First-principles data

| formula | space group | system | functional | result | expt. |
|---|---|---|---|---|---|
| MoSiC2 | P-4m2 | - | PBE | density of states within about 0.4 eV of the Fermi level 0.644 states/eV per atom | - |
| BaAu5 | P6/mmm | - | PET-OMat-S (machine-learned potential) | volume 23.0 Å³ per atom | volume = 21.23 Å³/atom (diffraction) |
| Al9Nb3Ti4 | P4/mmm | - | r²SCAN | density of states within about 0.4 eV of the Fermi level 0.582 states/eV per atom | - |
| indium(III) nitride | F-43m | - | optB88-vdW | bulk modulus 110 GPa | InN (wurtzite, P63mc): bulk modulus = 125.5 GPa (fitted with unusually high pressure derivative 12.7, angle-dispersive X-ray diffraction) |
| Zn2CdMg3O6 | P3m1 | nitrogen atom occupying an oxygen lattice site (next to 3 Cd and 1 Mg), N doping level: 4.17% | HSE06 | computed widest gap near the Fermi level 0.846 eV; computed gap between filled and empty levels 0.000 eV; net spin moment of the cell 1 μB; largest spin moment on one atom 0.541 μB | - |
| SrGe2 | - | (11-20) film, about 8 Å thick, with Ca for the outermost Sr | PBEsol | work function 4.05 eV | - |
| RuFe2Mn3As3 | Amm2 | - | PBE | energy of formation -0.17 eV per atom | - |
| rutile-type zirconium dioxide | - | (100) surface, 9.8-Å-thick slab | HSE06@PBE | ionization potential 8.78 eV | - |
| SnTlCsCl6 | F-43m | - | PBEsol | volume 28.6 Å³ per atom | - |
| rubidium tetrafluoroaluminate | P4/mbm | - | PBEsol | highest zone-centre vibration of the computed cell 662.8 cm⁻¹ | - |
| AlScN2 | P3m1 | (11-20) surface, 5.0-Å-thick slab | PBE | surface energy 1.54 J/m² | - |
| thortveitite-type Cd2As2O7 | C2/m | (110) surface, 5.6 Å film | PBE | ionization potential 7.41 eV | - |
| Hf2GeSi3 | C2 | - | PBEsol | volume 16.2 Å³ per atom | - |
| orthorhombic platinum silicide | - | neutral vacancy on the platinum sublattice, cell size N_atoms = 32 | PBEsol | density of states within about 0.4 eV of the Fermi level 0.262 states/eV per atom | - |
| GeSiO4 | P-421m | neutral vacancy on the oxygen sublattice (next to 1 Ge and 2 Si), supercell size: 24 atoms, reference: pure elements | MACE-MPA-0 (machine-learned potential) | defect formation energy 5.26 eV | - |
| HfO2 | P42/nmc | Zr substituting for Hf, 1 in 8 | PBEsol | lattice constant a 3.557 Å; lattice constant c 5.136 Å; mean distance from the doped site to its 8 nearest neighbours 2.213 Å; change in volume per atom 0.391 % | - |